Computed values

Calculations on SnGe2SiO8 [P2/m] with GGA-PBEsol yield a lattice constant a of 4.424 Å, a lattice constant b of 2.924 Å, a lattice constant c of 8.988 Å, a density of 6.000 g/cm³, a mean distance to the nearest neighbour of 1.867 Å and a β of the conventional cell of 90.20 °.
Calculations on a two-dimensional crystal of SnPt2S2Te3Se with vdW-DF-cx yield an electron effective mass of 0.93 electron masses.
Calculations on face-centered cubic W with LDA yield a density of states at the Fermi level of 1.299 states/eV per atom.
Calculations on Si5C3Ge2 [I-4m2] (ε_biax = +3% in the (001) plane) with LDA yield a calculated band gap of 0.00 eV.
Calculations on Zr3TiO8 [Amm2] (under 8 GPa) with r²SCAN (remark: doubtful) yield a hole mass (harmonic mean over directions) of 1.709 m_e.
With r²SCAN, we obtain for In2Ga2P3As [R3m] (under uniaxial strain of +3% in the [0001] direction, other dimensions fixed) a hole mass (harmonic mean over directions) of 0.141 m_e, an energy relative to the unstrained cell of 9.524 meV/atom and a uniaxial stress, positive in tension of 4.277 GPa.
Calculations on MnAl6 [Cmcm] (+1.5% biaxial strain in the (001) plane) with GGA-PBE yield a density of states within about 0.4 eV of the Fermi level of 0.349 states/eV per atom, an energy relative to the unstrained cell of 4.379 meV/atom and a mean in-plane stress, positive in tension of 2.958 GPa.
Calculations on Pb4S2TeSe [Pm] with rVV10 (remark: without LO-TO splitting) yield a highest zone-center phonon of 212 cm⁻¹.
With GGA-PBEsol, we obtain for YPb2TaO6 [Amm2] (under uniaxial strain of +4.5% in the [010] direction) a calculated band gap of 2.71 eV.
Calculations on marcasite-type FeSe2 ((010) in-plane biaxial strain of +2%, no out-of-plane cell relaxation) with GGA-PBE yield a lowest optical phonon at the zone centre (negative if imaginary) of 140.5 cm⁻¹.
With GGA-PBEsol, we obtain for Ga3P2N [Cmc2_1] (under uniaxial strain of +0.8% in the [001] direction) an electron effective mass of 0.35 electron masses.
With PET-OMat-S (machine-learned potential), we obtain for Fe3N [P6322] a formation energy of -0.09 eV per atom.
Calculations on BiScAl2O6 [P2_1/c] with SevenNet-0+D3(BJ) (machine-learned potential) (remark: without LO-TO splitting) yield a highest zone-center phonon of 809 cm⁻¹.
With vdW-DF, we obtain for Zr2CSi [Pmmn] (remark: doubtful: it includes the strain energy of another functional's geometry) a formation energy of -0.71 eV per atom.
Calculations on rock salt YSe [Fm-3m] (ε_biax = -2% in the (001) plane) with GGA-PBEsol yield a volume of 22.1 Å³ per atom. In experiments on unstrained YSe (Fm-3m), the volume is 23.19 Å³/atom (diffraction).
Calculations on SrSbP [P4/nmm] (ε_biax = +2.4% in the (001) plane) with LDA yield an energy relative to the unstrained cell of 12.67 meV/atom and a mean in-plane stress, positive in tension of 2.933 GPa.